{"compound": "Li2GeO3 (lithium metagermanate)", "space_group": "Cmc21", "expt.": "volume = 10.66 Å³/atom (diffraction)", "method": "SevenNet-l3i5 (machine-learned potential)", "mean atomic volume [Å3/atom]": 11}
{"compound": "SrZn2Sb2", "space_group": "P-3m1", "expt.": "volume = 27.06 Å³/atom (diffraction)", "method": "PBEsol", "mean atomic volume [Å3/atom]": 26}
{"compound": "Ge2Sc2Te5", "space_group": "Cm", "method": "PBE", "mean atomic volume [Å3/atom]": 30}
{"compound": "PdNb2S6", "space_group": "C2/m", "method": "PBE+D3(BJ)", "mean atomic volume [Å3/atom]": 18}